DFT results

r2SCAN+D3 run on brucite (magnesium dihydroxide) finished: D_calc = 2.48 g/cm3, signed distance to the hull of all other phases (positive above) = -20 meV per atom [lab value: density = 2.4 g/cm³ (brucite, synthetic)]
G0W0@r2SCAN (with r2SCAN's spin-orbit coupling added) run on CaBiO2I (I4mm) finished: calculated E_g^dir (G0W0+SOC) = 3.37 eV, lowest direct bandgap relative to the fundamental bandgap (one-shot GW with spin-orbit interaction) = 0.15 eV
r2SCAN+rVV10 run on Ni2Mn3V3O12 (R3) finished: E_f = -2.17 eV/atom
r2SCAN+rVV10 run on orthorhombic TlCl (thallous chloride) (Cmcm) finished: D_calc = 6.78 g/cm3, signed distance to the hull of all other phases (positive above) = 14 meV per atom, energy of cohesion = 3.03 eV/atom [lab value: TlCl (Pm-3m): cohesive energy = 117.5 kcal/mol (298 K); TlCl (cubic, Pm-3m): density = 7 g/cm³ (293 K)]
r²SCAN run on cubic CrRu (Pm-3m) finished: D_calc = 9.50 g/cm3, signed distance to the hull of all other phases (positive above) = 166 meV per atom, energy of cohesion = 4.73 eV/atom, density of states at the Fermi energy = 1.35 per eV per atom
r2SCAN+U run on NaFe11O16 (C2) finished: E_f = -1.67 eV/atom
HSE run on monoclinic Ba2Ag(PO4)2 (C2/m) finished: calculated bandgap energy = 2.25 eV
r²SCAN run on cubic potassium silicofluoride (Fm-3m) finished: net spin moment = 0.00 μ_B/atom
GGA-PBE run on tetragonal Np2Ru2Sn (P4/mbm) finished: E_f = -0.12 eV/atom
HSE run on CsLuO2 (P-3m1) finished: calculated direct band gap = 4.43 eV
r2SCAN+rVV10 run on TlOBr (P4/nmm) finished: mean atomic volume = 20.3 A^3/atom
r²SCAN run on tetragonal ZrGa (I4_1/amd) finished: shear modulus = 83 GPa, Young's modulus of elasticity = 203 GPa
r²SCAN run on K3LiBe7F18 (P-1) finished: mean atomic volume = 11.8 A^3/atom
r²SCAN run on triclinic Sr2BC2N2(CN) (P1) finished: r2SCAN electronic dielectric constant = 4.93
r²SCAN run on Y2MgCu2 (P4/mbm) finished: shear modulus = 12.6 GPa, Young's modulus of elasticity = 35 GPa
r²SCAN run on Rb2NaGdCl6 (P21/c) finished: mean atomic volume = 30.1 A^3/atom
r²SCAN run on RbCuF4 (Immm) finished: net spin moment = 0.00 μ_B/atom
r²SCAN run on rhombohedral SrMg4S5 (R-3m) finished: mean atomic volume = 19.4 A^3/atom
the Bethe-Salpeter equation (on r2SCAN's bands, from HSE06's gap) run on orthorhombic TlMgPS4 (I222), gap: HSE06 finished: optical gap (first bright exciton, based on the HSE06 fundamental gap) = 3.52 eV
r2SCANh run on tetragonal Ra2AcNbO6 (I4/m) finished: calculated direct band gap = 4.46 eV, D_calc = 8.36 g/cm3, signed distance to the hull of all other phases (positive above) = 0 meV per atom
r2SCAN+U run on BaPr2NiO5 (Immm) finished: transport spin polarization for the optimal current direction = 0.0 %, max. AM spin splitting = 0.00 eV, average altermagnetic spin splitting = 0.000 eV
r²SCAN run on orthorhombic Mo2Ir3B4 (Cmmm), nonmagnetic calculation finished: D_calc = 13.54 g/cm3, energy of cohesion = 6.62 eV/atom, density of states at the Fermi energy = 0.409 per eV per atom
HSE run on rhombohedral LiBO2 (lithium metaborate) (R-3m) finished: calculated bandgap energy = 9.84 eV [lab value: LiBO2 (P21/c): optical gap = 7.56 eV (vacuum-UV transmission cutoff)]
PBEsol against the same mixture run on hexagonal Ti2Ta3Si3 (P6_3/mcm), compare: mixture finished: ΔE vs. competing-phase mixture (PBEsol) = 36 meV per atom
rev-vdW-DF2 run on triclinic TlAs4O6F (P1) finished: D_calc = 4.63 g/cm3, signed distance to the hull of all other phases (positive above) = 50 meV per atom
r²SCAN run on tetragonal Ho3InNF (P4/mmm) (remark: 4f levels left out) finished: calculated bandgap energy = 0.00 eV
GGA-PBE run on cubic CrTiCl8 (F-43m) finished: mean atomic volume = 44.2 A^3/atom
r²SCAN run on tetragonal Ti2Ni (I4/mcm) finished: maximum local magnetic moment = 0.04 Bohr magnetons, saturation magnetic polarisation J_s = 0.03 T, absolute spin polarisation at the Fermi level = 3 %, energetic preference for ferromagnetism over the lowest-lying alternative ordering = 0.0 meV per magnetic atom
HSE06+D3 run on monoclinic MgSO4·H2O (C2/c) finished: mean atomic volume = 9.7 A^3/atom [lab value: volume = 9.88 Å³/atom (diffraction)]
HSE run on BaMgZr2Se6 (P-31m) finished: calculated bandgap energy = 1.77 eV
r2SCAN+U run on orthorhombic ZnMnF4 (Pnc2) finished: net spin moment = 0.00 μ_B/atom
r²SCAN run on rhombohedral NiCu4Al8 (R-3m) finished: D_calc = 4.61 g/cm3, signed distance to the hull of all other phases (positive above) = 14 meV per atom, energy of cohesion = 4.06 eV/atom, density of states at the Fermi energy = 0.19 per eV per atom